compound; space group; system; theory; computed band gap [eV]; observed
AlGa3N2P2; P3m1; constrained to the Ga3AlN2As2 lattice; HSE06; 0.00; -
Ta2NbTiN4; Pmm2; on the lattice of Ta2NbVN4; r2SCAN+SOC; 0.00; -
Br4Cs2I2Te; I4/mmm; -; r2SCAN+rVV10; 1.58; Br4Cs2I2Te (alloy, Fm-3m): optical gap 1.73 eV (300 K, UV-visible absorption onset)
AuPdZr2; Fm-3m; -; HSE12s; 0.00; -
Ag2H6LiRh; Fm-3m; -; r2SCAN+D3(BJ)-ATM; 2.47; -
AsBi2PSc4; P2/m; shear strain of +1.8% between the [010] and [001] directions; HSE06; 0.00; -
CaGeO5Zr; C2/c; +1.6% equibiaxial strain in (001); HSE06; 5.55; -
ceria (CeO2); -; -; DD-r2SCANH; 3.28; band gap 3.2 eV (bulk)